Formula, Space group, Method, Volume per atom [Å^3/atom], lab value
Al₄As₂S₃, "Pca2₁, No. 29", r2SCAN meta-GGA, 23, -
Y₄Tc₆RuRh, "P-3m1, No. 164", r2SCAN meta-GGA, 18, -
Al₄SiO₈, "C2/m, No. 12", r2SCAN meta-GGA, 10, -
CaYTe₂, "P4/nmm, No. 129", r2SCAN+rVV10, 30, -
Al2SnO5, Cm, r2SCAN meta-GGA, 12, -
KAuH3, Cmmm, r2SCAN+rVV10, 14, -
Mo₂B, "I4/m, No. 87", r2SCAN meta-GGA, 12, Mo2B (I4/mcm): volume = 12.15 Å³/atom (diffraction)
Hg₂GaTe₃I, "P2₁, No. 4", r2SCAN+rVV10, 34, -
Cs4VSe4, P-421c, r2SCAN meta-GGA, 41, -
Zr₇B₂N₆, "P-3m1, No. 164", r2SCAN meta-GGA, 12, -
KNbS2, P-6m2, r2SCAN+rVV10, 20, KNbS2 (P63/mmc): volume = 19.65 Å³/atom (diffraction)
BaCd₂Sb₂, "Pnma, No. 62", r2SCAN meta-GGA, 32, -
LaCu₂O₄, "C2/m, No. 12", r2SCAN meta-GGA, 13, -
TlCuZrS₃, "Cmcm, No. 63", r2SCAN meta-GGA, 22, -
Sn₄MoO₁₁, "P-1, No. 2", r2SCAN meta-GGA, 12, -
ZnTeO₃, "Pbca, No. 61", r2SCAN+rVV10, 14, volume = 14.46 Å³/atom (diffraction)
NaLiSnS₂, "Cmc2₁, No. 36", rev-vdW-DF2, 21, -
Y₄BiTe₃, "Pm-3m, No. 221", r2SCAN meta-GGA, 30, -
SnGeS2, Pmc21, r2SCANh, 24, -
ScGaO₃, "I-4m2, No. 119", r2SCAN meta-GGA, 12, -
Ti₃CdN, "Pm-3m, No. 221", GGA-PBEsol, 14, -
Zr₄N₅, "C2/m, No. 12", GGA-PBEsol, 13, -
Ti₃SnO₇, "P2₁/m, No. 11", HSE06 hybrid DFT, 12, -
YNiBe2, R-3m, r2SCAN meta-GGA, 14, -
Cu₂ZnTiTe₄, "P3₁, No. 144", r2SCAN meta-GGA, 27, -
ScWO4, C2/m, r2SCAN meta-GGA, 12, -
Tl₂PbVO₄, "P2₁/m, No. 11", r2SCAN+U, 22, -
TbCu₃FeTi₃O₁₂, "R-3, No. 148", r2SCAN+U, 10, -
Co₅Pt, "R-3m, No. 166", r2SCAN meta-GGA, 12, -
witherite (BaCO₃), "Pnma, No. 62", HSE06 hybrid DFT, 15, volume = 15.19 Å³/atom (diffraction)
CuSn₂SbTe₄, "R3m, No. 160", r2SCAN meta-GGA, 30, -
InGe₂Te, "P-3m1, No. 164", r2SCAN+rVV10, 29, -